HSE06 run on K2LuGaO4 (space group P2/m) finished: calculated lowest direct band-gap energy E_dir = 4.252 eV
DD-PBE0 run on orthorhombic Cs2CaS2 (space group Ibam), on the lattice of Cs2CaSe2 finished: calculated lowest direct band-gap energy E_dir = 4.550 eV
RS-DDH+SOC run on monoclinic CaBiS2Br (space group C2/m), +1% biaxial strain in the (010) plane finished: calculated lowest direct band-gap energy E_dir = 2.705 eV
MS1 run on rutile germanium oxide (space group P4_2/mnm) finished: calculated lowest direct band-gap energy E_dir = 2.173 eV [lab value: band gap 4.68 eV (rutile, 10 K, optical absorption)]